Calculated properties

## matlockite-type barium chlorofluoride (space group #129)
BEEF-vdW results
calculated band-gap energy: 5.70 eV

## bixbyite diindium trioxide
PET-OMATPES (a learned potential that was trained on r2SCAN), at its own relaxed structure and not DFT's results
formation enthalpy: -1.83 eV per atom
lab value: formation enthalpy = -930.9 kJ/mol (298 K)

## cubic Sn2Ta2O7 (space group #227), r²SCAN-relaxed geometry
DD-RSH-CAM with spin-orbit coupling results
calculated band-gap energy: 2.54 eV

## RbPb2Br5 (space group I4/mcm), on the r2SCAN+rVV10 structure
HISS results
calculated direct gap E_g^dir: 4.28 eV
lab value: optical gap = 3.51 eV (tetragonal layered, powder, optical absorption spectroscopy)

## gahnite (zinc aluminate)
revPBE+D3 results
remark: the highest polar mode's
TO phonon frequency at Γ: 648 1/cm

## rhombohedral trithorium tetranitride (Th3N4) (space group #166)
AM05 results
formation enthalpy: -1.58 eV per atom
lab value: formation enthalpy = -1298 kJ/mol, or -1.9218 eV/atom (298 K)

## rhombohedral CsYTe3O8 (space group #148)
vdW-DF2 results
formation enthalpy: -1.89 eV per atom

## cubic iron(II) orthogermanate (Fe2GeO4) (space group #227)
rVV10 results
magnetic moment: 1.14 μB per atom

## rhombohedral B4C (space group R-3m)
LAK results
V/N: 7.5 Å³/atom

## rhombohedral PtTe (space group #166)
BLYP results
lattice parameter along the a axis: 4.075 Å
unit-cell edge length c: 22.461 Å
lab value: a = 3.958, c = 19.819 Å (295 K, powder X-ray diffraction)

## CsSbSe2 (space group P21/c), on the r2SCAN+rVV10 structure
r2SCAN+rVV10 with independent particles and HSE06's gap, where absorption reaches 1 per μm results
remark: by direct transitions alone, 0.30 eV above the indirect gap
calculated E_g,opt: 2.23 eV

## antifluorite dimagnesium plumbide
LDA results
lattice parameter along the a axis: 6.748 Å
lab value: a = 6.81 Å (anti-fluorite, 298 K)